DFT results

MgMn2Se3 (Cmcm, orthorhombic), -1.5% (001) biaxial strain
functional: PBE
volume: 19.5 Å³ per atom

ordered AlP0.5As0.5 (R3m, rhombohedral), -2.4% (0001) biaxial strain
functional: PBEsol
volume: 20.9 Å³ per atom

CoCu (Cmmm, orthorhombic), at 10 gigapascals
functional: r2SCAN
net magnetic moment μ: 0.86 μB/atom

NaSn2As2 (R-3m, rhombohedral)
functional: r2SCAN
DOS within ~0.2 eV of E_F: 0.289 states/eV per atom

AlPt3 (Pm-3m)
functional: SevenNet-0 (machine-learned potential)
remark: without LO-TO splitting
maximum zone-center phonon frequency (no LO-TO splitting): 150 cm^-1

Ru3C (Cmcm), at 6 GPa
functional: PBEsol
DOS within ~0.2 eV of E_F: 0.920 states/eV per atom

RhCo (R-3m, rhombohedral), at 3 gigapascals
functional: PBEsol
lattice parameter a: 2.597 angstrom
lattice constant c: 12.46 angstrom
mass density: 11.08 g/cm³
average nearest-neighbor distance ⟨d_NN⟩: 2.561 angstrom
shortest Rh nearest-neighbour distance: 2.561 angstrom
longest Rh–neighbour distance in the first coordination sphere: 2.597 angstrom

α-CsSnI3 (Pm-3m, cubic)
functional: GW (G₀W₀@PBE)
theoretical smallest direct gap: 0.818 eV

AlB5N6 (Cm, monoclinic), +2.4% (001) biaxial strain
functional: LDA
lattice parameter a: 14.14 angstrom
cell length b: 2.678 angstrom
lattice constant c: 4.269 angstrom
mass density: 3.392 g/cm³
average nearest-neighbor distance ⟨d_NN⟩: 1.577 angstrom
shortest B nearest-neighbour distance: 1.505 angstrom

CdCu3O4, sheet
functional: WC
remark: doubtful
WF: 5.00 eV

ordered BeZn0.5Cd1.5Te3 (P1, triclinic)
functional: WC
theoretical smallest direct gap: 1.335 eV

zinc-blende GaAs (F-43m)
functional: mBJ
directionally averaged hole effective mass (harmonic mean): 0.158 mₑ
expt.: hole mass = 0.5 m_e (averaged)

Mg3S2Se (I4/mmm, tetragonal)
functional: PET-OMat-S (machine-learned potential)
lowest ω_opt(Γ) (< 0 if imaginary): 91.75 cm^-1

MgGe2TiTe5 (P3m1), +2.25% shear strain between [1-100] and [0001]
functional: LAK
theoretical VBM–CBM gap: 0.00 eV

GeSi7 (I-42m), -1% biaxial strain in the (001) plane
functional: PBE
lattice parameter a: 5.453 angstrom
lattice constant c: 11.10 angstrom
mass density: 2.710 g/cm³
average nearest-neighbor distance ⟨d_NN⟩: 2.367 angstrom
shortest Ge nearest-neighbour distance: 2.413 angstrom
longest Ge–neighbour distance in the first coordination sphere: 2.413 angstrom

ordered Cd0.5Zn0.5S (P3m1, trigonal), -1% (0001) biaxial strain
functional: PBEsol
lowest ω_opt(Γ) (< 0 if imaginary): 49.99 cm^-1

HfTi2N3 (P-3m1, trigonal)
functional: PET-OMat-S (machine-learned potential)
bulk modulus K: 253 GPa

B2 NiMn
functional: PET-OMat-S (machine-learned potential)
remark: without LO-TO splitting
maximum zone-center phonon frequency (no LO-TO splitting): 243 cm^-1

BaPbSn2O6 (Pmm2, orthorhombic)
functional: PBE
longest Sn–neighbour distance in the first coordination sphere: 2.121 angstrom

NbP (P-6m2, hexagonal)
functional: revPBE
DOS within ~0.2 eV of E_F: 0.276 states/eV per atom
mean carrier speed at the Fermi energy: 2.992 10⁵ m/s

Si5C3 (P-43m, cubic)
functional: PBEsol+D3
volume: 12.5 Å³ per atom

Cd2ZnS3 (P3m1, trigonal)
functional: PBEsol
volume: 22.9 Å³ per atom

Zn2In2O5, free-standing 2D crystal
functional: PBEsol
ionization potential: 8.05 eV

Ba2La2MnO6 (I4/mmm)
functional: PET-OMat-S (machine-learned potential)
remark: without LO-TO splitting
maximum zone-center phonon frequency (no LO-TO splitting): 664 cm^-1

α-SnO
functional: LDA
DOS within ~0.2 eV of E_F: 0.054 states/eV per atom

Ca4Cu2PbBi (R-3m, rhombohedral)
functional: PET-OMAD-S (machine-learned potential)
volume: 25.3 Å³ per atom

TiMoN (I-4m2, tetragonal), +1.6% (001) biaxial strain
functional: revPBE
DOS within ~0.2 eV of E_F: 0.570 states/eV per atom

HfGeO4 (Cmmm, orthorhombic)
functional: SCAN
volume: 10.9 Å³ per atom
expt.: HfGeO4 (I41/a): volume = 10.34 Å³/atom (diffraction)

stishovite (SiO2) (P42/mnm)
functional: rigid-ion Morse (force field)
elastic modulus C44: 129.3 GPa
Poisson's ratio (Voigt–Reuss–Hill average): 0.291
speed of sound (longitudinal, polycrystalline): 11.09 km s⁻¹
transverse wave speed c_T in a polycrystalline solid: 6.024 km s⁻¹
θ_D from the mean sound velocity: 986.3 K
expt.: C44 = 252 GPa (stishovite (rutile structure), 298 K), Poisson's ratio = 0.217 (stishovite, 298 K, isotropic aggregate average from single-crystal elastic constants), longitudinal speed of sound = 11.92 km/s (stishovite, 300 K), transverse speed of sound = 7.16 km/s (stishovite, 300 K), Debye temperature = 1183 K (single crystal, from elastic constants, mean sound speed from measured single-crystal elastic constants)

BAlAsSb (Pmm2)
functional: SCAN
DOS within ~0.2 eV of E_F: 0.038 states/eV per atom

ordered Sn0.8Si0.2Se2 (P-3m1, trigonal)
functional: rVV10
remark: doubtful: it includes the strain energy of another functional's geometry
enthalpy of formation: -0.24 eV atom⁻¹

Mg3Zn5O8 (P3m1), P3m1 order with 25% unlike pairs
functional: PBE
remark: doubtful: it includes the strain energy of another functional's geometry
enthalpy of formation: -1.89 eV atom⁻¹